Computed values

Crystal & Space group & System & Functional & Result & experimental value \\
\hline
BaMn$_{2}$As$_{2}$ & I4/mmm & - & DFT (PBE) & largest atomic moment 3.37 μB; magnetisation 0.00 T; lead of parallel spins over the best other order -258 meV per magnetic atom & ordered moment 3.9 μB (ThCr2Si2 type, for Mn) \\
IrIn3 & Pnma & - & r2SCAN meta-GGA & density 10.66 g/cm³; energy above competing phases -39 meV/atom; cohesive energy 3.85 eV/atom; states at Fermi level 0.37 per eV per atom & - \\
Cr$_{4}$FeGaSi$_{2}$ & I4/mcm & - & r2SCAN meta-GGA & formation energy -0.2 eV per atom & - \\
EuIr$_{4}$Ge$_{2}$ & Cmmm & - & r2SCAN meta-GGA & volume 17 Å³ per atom & - \\
Li2BaSn & Pmmn & - & r2SCAN meta-GGA & net magnetic moment 0.0 μB per atom & - \\
K$_{2}$InCl$_{4}$F & P4/mmm & - & r2SCAN+rVV10 & volume 27 Å³ per atom & - \\
FeTiO2 & R-3m & - & r2SCAN+rVV10 & formation energy -2.0 eV per atom & - \\
BOF & Pca2$_{1}$ & orbitals: B F O & r2SCAN+D4 & share of O p at the top of a free layer's filled states 83 %; share of B s at the bottom of a free layer's empty states 40 %; share of B p at the bottom of a free layer's empty states 3 %; share of F s at the bottom of a free layer's empty states 4 %; share of F p at the bottom of a free layer's empty states 2 %; share of O s at the bottom of a free layer's empty states 10 % & - \\